DFT results

[r²SCAN] tetragonal VAgCu2Te4 (P-42m) (remark: doubtful: the cell and its end members may not have kept one structure): Cu3VTe4–Ag3VTe4 mixing energy (P-43m endmembers as reference) = -5.285 meV per atom
[rev-vdW-DF2] monoclinic GaZnAgS3 (Cm): calculated lowest direct band-gap energy E_dir = 0.711 eV
[PBEsol] monoclinic Si (P21/m), at 6 GPa (remark: without LO-TO splitting): maximum zone-center phonon frequency (no LO-TO splitting) = 574 1/cm; vs measured: Si (Fd-3m) at ambient pressure: highest zone-centre phonon = 520 cm⁻¹ (Raman scattering)
[r2SCAN+D3(BJ)] trigonal CdO (P3221), cell parameters taken from HgO: density of states N(E) averaged over approximately E_F ± 0.4 eV = 0.128 states/eV per atom, highest Gamma-point phonon wavenumber of the calculated cell = 415.1 1/cm
[r2SCAN+D4] HP-Bi2O3, (0001) biaxial strain, ε = +1.6%: direction-averaged optical dielectric constant = 6.160, zero-frequency electronic refractive index (directional average) = 2.482, optical anisotropy Δn (n_e − n_o) = 0.054; vs measured: unstrained Bi2O3 (P21/c): refractive index = 2.45 (at 589 nm)
[r²SCAN] triclinic YBr2Cl (P1): orientationally averaged effective hole mass (harmonic average) = 1.336 m0
[PET-OMat-S (machine-learned potential)] tetragonal BeGeN2 (I-42d) (remark: without LO-TO splitting): maximum zone-center phonon frequency (no LO-TO splitting) = 741 1/cm
[PBEsol] tetragonal MgSeO4 (I-4): B_0 = 12 GPa
[r²SCAN] orthorhombic Au6VTa (Cmmm): atomic volume = 17.1 Å³ per atom
[PBEsol] LuMoN3 (Ama2): ε_s = 25.5
[r²SCAN] tetragonal Sr2P (I41/amd): atomic volume = 41.1 Å³ per atom
[rev-vdW-DF2] tetragonal CuAgAsO4 (I-4), [100]–[001] shear strain: +3%: net magnetic moment μ = 0.14 μ_B/atom
[TM] AlSiP (R3m) (remark: doubtful: it includes the strain energy of another functional's geometry): enthalpy of formation = -0.30 eV per atom
[r²SCAN] LaYIn2O6 (Pmn21): mass per unit volume = 6.802 g/cm^3, average nearest-neighbor distance ⟨d_NN⟩ = 2.190 Å, length of lattice vector a = 8.173 Å, lattice parameter b = 5.891 Å, c-axis length = 5.612 Å, avg. distance from La to its 8 NNs = 2.623 Å
[r²SCAN] triclinic MnTi4Zr (P-1): calculated E_gap = 0.00 eV
[SCAN] tetragonal SnPdNi2 (I4/mmm), cell parameters taken from Ni2AuSn: density of states N(E) averaged over approximately E_F ± 0.4 eV = 0.790 states/eV per atom
[PBEsol] rhombohedral TiSrO3 (R-3c): enthalpy of formation = -3.29 eV per atom; vs measured: TiSrO3 (Pm-3m): formation enthalpy = -1680.7 kJ/mol (298 K)
[r²SCAN] cubic RuScSr2O6 (Fm-3m) (remark: not the ground state): minimum optical phonon frequency ω_min at the Γ point (imaginary modes negative) = -128.5 1/cm
[HSE06] tetragonal CuScOS (P4/nmm): atomic volume = 13.7 Å³ per atom
[vdW-DF3-opt1] rock salt HfN (Fm-3m), +1.6% uniaxial deformation along [111]: density of states N(E) averaged over approximately E_F ± 0.2 eV = 0.304 states/eV per atom, mean Fermi speed = 10.75 10⁵ m/s, strain-induced change in total energy = 2.415 meV per atom, axial stress under uniaxial loading (tensile positive) = 4.736 GPa
[SCAN+rVV10] rhombohedral AlY3N4 (R-3m): calculated lowest direct band-gap energy E_dir = 1.603 eV
[r²SCAN] monoclinic VMg2N3 (C2/c): mass per unit volume = 3.520 g/cm^3, average nearest-neighbor distance ⟨d_NN⟩ = 1.903 Å, length of lattice vector a = 9.305 Å, lattice parameter b = 5.967 Å, c-axis length = 5.461 Å, conventional unit-cell parameter β = 118.2 deg
[PET-OMAD-S (machine-learned potential)] tetragonal AgHfZr (P4/nmm): elastic tensor component C44 = 58.18 GPa, polycrystalline Poisson's ratio ν (Hill average) = 0.376, aggregate compressional wave velocity V_P = 3.506 km s⁻¹, S-wave velocity of the polycrystalline material = 1.564 km s⁻¹, Debye temperature from elastic wave velocities = 193.0 K
[PBEsol] orthorhombic Al3Ga2P4As (Imm2), (010) biaxial strain, ε = +2.4% (remark: doubtful): ε_s = 12.0
[PBEsol] orthorhombic Al6Mn3VNb2 (Imm2): enthalpy of formation = -0.25 eV per atom
[PBEsol] CdSnZn2Te4 (C2/m): minimum optical phonon frequency ω_min at the Γ point (imaginary modes negative) = 47.27 1/cm
[PBEsol] orthorhombic InHBr (Immm) (remark: without LO-TO splitting): maximum zone-center phonon frequency (no LO-TO splitting) = 4125 1/cm
[r²SCAN] tetragonal ZnPbCdMgSe4 (I-4), -1% uniaxial deformation along [110] (remark: without LO-TO splitting): maximum zone-center phonon frequency (no LO-TO splitting) = 269 1/cm
[TASK] triclinic Sn2Ti2TeS3Se4 (P1): electron effective mass m* = 0.65 m0
[HSE06] tetragonal GaAlNa2Se4 (I-42m): calculated E_gap = 3.04 eV
[HSE06] Y2PdSn (Amm2): calculated E_gap = 0.00 eV
[r²SCAN] chalcopyrite CuInS2 (I-42d): calculated E_gap = 0.36 eV; vs measured: band gap = 1.53 eV (chalcopyrite, single crystal, 300 K, spectroscopic ellipsometry)